Simulation summary

NaFeO2 in C2/m, -0.75% biaxial strain in the (001) plane by DFT-PBE => max. atomic spin moment ms 3.774 Bohr magnetons, E_strain 1.194 meV per atom, direction-averaged in-plane stress σip (positive for tension) -2.067 GPa; vs measured: unstrained NaFeO2 (β, Pna21): ordered moment = 4.2 μB (for Fe, 290 K)
NbWO5 in I4mm, at 6 GPa by rVV10 => average DOS within approximately ±0.2 eV of the Fermi level 0.281 states/eV per atom
BeSiZr in P63/mmc, biaxially strained by -2% in the (11-20) plane by DFT (LDA) => lowest q = 0 optical phonon frequency ν_opt (minus sign if imaginary) 194.7 cm-1
magnesium chromite in I41/amd, biaxially strained by +1% in the (001) plane by mBJ => computed smallest valence-to-conduction band gap at the same k-point 3.491 eV; vs measured: MgCr2O4 (Fd-3m): optical gap = 1.95 eV (nanostructure, diffuse reflectance)
MoAl in Cmmm by PET-OMat-S (machine-learned potential) => Voigt–Reuss–Hill shear modulus 74.04 GPa, modulus of elasticity (Hill average) 194.4 GPa, Poisson's ratio (Voigt–Reuss–Hill average) 0.313, longitudinal sound speed in the polycrystalline material 6.391 km s⁻¹, polycrystalline shear wave velocity 3.333 km s⁻¹, Debye temperature ΘD from the average sound velocity 447.1 K
Ge3Hf3N8 in Pm by HSE06@PBE => computed smallest valence-to-conduction band gap at the same k-point 2.358 eV
AsGaInSb in Pmm2 by DFT-PBE => formation energy -0.18 eV per atom
MoO12Re2W in P4mm by DFT-PBEsol => cell volume per atom 13.4 Å³ per atom
MnNiO8W2 in C2/m by DFT-r2SCAN => computed band gap on the k-point mesh, which may exceed the true gap (0 if below 0.1 eV) 1.46 eV
CrHfN3Ta in Imm2 by DFT-PBEsol => formation energy -1.21 eV per atom
NbO8Ti3 in P2/m, biaxially strained by -1% in the (010) plane by DFT-r2SCAN => cell volume per atom 10.7 Å³ per atom
FeMnO6Y2 in P4/mmm by DFT-PBE => density 5.854 g/cc, nearest-neighbor distance averaged over all atoms 2.042 Å, unit cell dimension a 3.781 Å, unit cell dimension c 7.633 Å, average Y-site bond length (12 nearest neighbors) 2.682 Å